Simulation summary

When Bi2VAsO8 (I-4) (+1.6% (110) biaxial strain) is calculated with DFT-PBE, the c-axis length is 12.00 angstrom, the ρ is 6.958 g/cm3, the avg. NN distance r_NN is 1.851 angstrom and the out-of-plane strain ε_⊥ for the (110) orientation is -1.350 %. We ran MS2 on MnGa4 (Im-3m) (remark: doubtful) and found that its N(E) within ~0.4 eV of E_F is 0.244 states/eV per atom. When CaSrSn2O6 (Fm-3m) is calculated with r2SCAN+D3(BJ) (remark: doubtful: it includes the strain energy of another functional's geometry), the ΔE_f is -2.48 eV per atom. We ran DFT-PBEsol on Li2InSb (P4/mmm) (+0.8% biaxial strain in the (001) plane) and found that its N(E) within ~0.2 eV of E_F is 0.291 states/eV per atom and its average electron speed at the Fermi level is 9.958 10⁵ m/s. We ran DFT-PBE on a 2D sheet of MnCdCl4 and found that its total magnetic moment per atom is 0.83 μ_B/atom. We ran vdW-DF-cx on LiCuZr4Sb6 (I-42m) (ε_[110] = -1%, uniaxial) (remark: doubtful) and found that its E_strained − E_unstrained is 0.514 meV/atom. When BaFe2PbO6 (P4/mmm) is calculated with MS2, the volume per atom is 11.8 Å3/atom. We ran LDA+U on CuAuRe2O8 (I-4) and found that its calculated E_g (direct) is 1.192 eV. When TaWSSe3 (P3m1) (-2% uniaxial strain along [11-20]) is calculated with DFT (LDA), the N(E) within ~0.2 eV of E_F is 0.451 states/eV per atom. We ran DFT-PBEsol on RuCuGa (I4mm) and found that its volume per atom is 12.9 Å3/atom. When zinc-blende ZnS (-2.4% (001) biaxial strain) is calculated with DFT-PBE, the effective mass of electrons is 0.17 mₑ. Experiment gives unstrained ZnS (F-43m) an electron mass of 0.2 m_e (infrared cyclotron resonance in pulsed fields). We ran PET-OMat-S (machine-learned potential) on In2GaAlSb4 (R3m) (remark: without LO-TO splitting) and found that its ω_max(Γ) is 300 cm-1. When Al is calculated with DFT-PBEsol, the a-axis length is 4.015 angstrom, the ρ is 2.770 g/cm3, the avg. NN distance r_NN is 2.839 angstrom, the shortest Al nearest-neighbour distance is 2.839 angstrom and the longest Al–neighbour distance in the first coordination sphere is 2.839 angstrom. Measurements on it find a = 4.05 Å (298 K, 99.996% purity) and a density of 2.71 g/cm³ (fcc, 293 K). We ran DFT-PBE on YScO3 (P3m1) and found that its calculated electronic band gap is 3.71 eV. In the lab, YScO3 (amorphous) shows a band gap of 6.0 eV (film). We ran PBE+U on Mn2NiMoO6 (R3) and found that its a-axis length is 5.296 angstrom and its c-axis length is 13.95 angstrom. We ran SevenNet-l3i5 (machine-learned potential) on Ga4P3Sb (Amm2) (at the lattice parameters of In4P3Sb) and found that its G_Hill is 25.41 GPa, its E_VRH is 44.68 GPa, its Hill-averaged Poisson ratio is -0.121, its isotropic aggregate V_P is 3.599 km/s, its polycrystalline transverse sound velocity is 2.679 km/s and its θ_D from the mean sound velocity is 279.4 K. We ran DFT (r2SCAN) on Pb3ZrTi2O9 (Cmmm) (under 7.5 GPa) and found that its longest Pb–neighbour distance in the first coordination sphere is 2.960 angstrom and its ΔV/V_0 is -3.937 %. We ran DFT-PBEsol on YB6 (Pm-3m) and found that its bulk modulus K is 177 GPa. Measurements on it find a bulk modulus of 165.9 GPa (cubic CaB6-type, 300 K, synchrotron X-ray diffraction in diamond anvil cell). We ran PW91 on VWCN (R3m) (ε_[0001] = +2%, uniaxial) and found that its N(E) within ~0.2 eV of E_F is 0.444 states/eV per atom, its average electron speed at the Fermi level is 4.417 10⁵ m/s, its E_strained − E_unstrained is 3.815 meV/atom and its σ (uniaxial, tension positive) is 6.120 GPa. We ran MACE-MPA-0 (machine-learned potential) on HfMoN2 (P-6) and found that its bulk modulus K is 202 GPa. When antifluorite Mg2Sn (at the lattice parameters of Mg2Pb) is calculated with vdW-DF2 (remark: without LO-TO splitting), the ω_max(Γ) is 190 cm-1. Experimentally, unstrained Mg2Sn (antifluorite, Fm-3m) has a highest zone-centre phonon of 221 cm⁻¹ (ceramic, 300 K, Raman spectroscopy). When W2GeSi (P-6m2) is calculated with PET-MAD-S 1.6 (machine-learned potential), the G_Hill is 142.3 GPa, the E_VRH is 350.6 GPa, the second-order elastic constant C11 is 323.6 GPa, the second-order elastic constant C12 is 131.2 GPa, the second-order elastic constant C13 is 152.7 GPa and the second-order elastic constant C33 is 478.4 GPa. We ran GFN1-xTB (tight binding) on GaIn4P4As (R3m) and found that its G_Hill is 24.20 GPa, its E_VRH is 64.67 GPa, its second-order elastic constant C11 is 100.1 GPa, its second-order elastic constant C12 is 48.11 GPa, its second-order elastic constant C13 is 44.70 GPa and its second-order elastic constant C33 is 117.5 GPa. When HfTiB2 (Pmc21) is calculated with DFT-PBEsol, the volume per atom is 11.6 Å3/atom. When a 2D sheet of VSSe (both in-plane lattice constants changed by +1%) is calculated with BLYP (remark: doubtful), the ionization potential is 5.61 eV. We ran DFT (LDA) on LiCo2 (P63/mmc) (FM ordering) and found that its calculated electronic band gap is 0.00 eV. When YO (F-43m) (+1% (110) biaxial strain) is calculated with DFT-PBEsol, the N(E) within ~0.2 eV of E_F is 0.772 states/eV per atom, the average electron speed at the Fermi level is 3.904 10⁵ m/s, the E_strained − E_unstrained is 2.107 meV/atom and the average in-plane stress (tensile positive) is 1.985 GPa. We ran PBE+D3(BJ) on Ga2TeSe (P-6m2) (ε_[11-20] = -2.4%, uniaxial) and found that its calculated electronic band gap is 0.38 eV. In experiments on GaTe0.5Se0.5 (alloy, monoclinic, C2/m), the band gap is 1.8 eV (nanostructure, photoluminescence). When TiIr3O8 (Cmmm) is calculated with DFT-PBEsol, the calculated electronic band gap is 0.00 eV. When NbAl5 (P6322) is calculated with rSCAN, the ΔE_f is -0.24 eV per atom. We ran DFT-PBEsol on BaSrZr2O6 (Pmm2) and found that its ρ is 5.789 g/cm3, its avg. NN distance r_NN is 2.216 angstrom, its a-axis length is 4.161 angstrom, its b is 8.315 angstrom, its c-axis length is 4.174 angstrom and its average Zr-site bond length (6 nearest neighbors) is 2.084 angstrom. When a 2D sheet of BiSbSe3 is calculated with MACE-MPA-0 (machine-learned potential), the frequency of the lowest Γ-point optical mode (negative values denote imaginary frequencies) is 44.25 cm-1.